Calculated properties

formula, space group, system, method, remark, result, expt.
cubic inverse perovskite Ca3SiO, -, -, PET-MAD-S 1.6 (machine-learned potential), -, atomic volume 21 Å3/atom, Ca3SiO (Pnma): volume = 20.98 Å³/atom (diffraction)
InGaS2, -, sheet, GGA-PBE, doubtful, electron affinity 4.4 eV, -
Al5Cu5Ru2, R3, -1% biaxial strain in the (0001) plane, GGA-PBE, -, lattice parameter a 4.638 Å; c-axis length 25.95 Å; crystal density 6.746 g/cm³; mean nearest-neighbor separation 2.539 Å; d_min(Ru–first shell) 2.507 Å; first-shell Ru bond distance (max.) 2.800 Å, -
hcp Ti, -, +0.8% biaxial strain in the (0001) plane, PET-MAD-S 1.6 (machine-learned potential), -, atomic volume 18 Å3/atom, unstrained Ti (P63/mmc): volume = 17.66 Å³/atom (diffraction)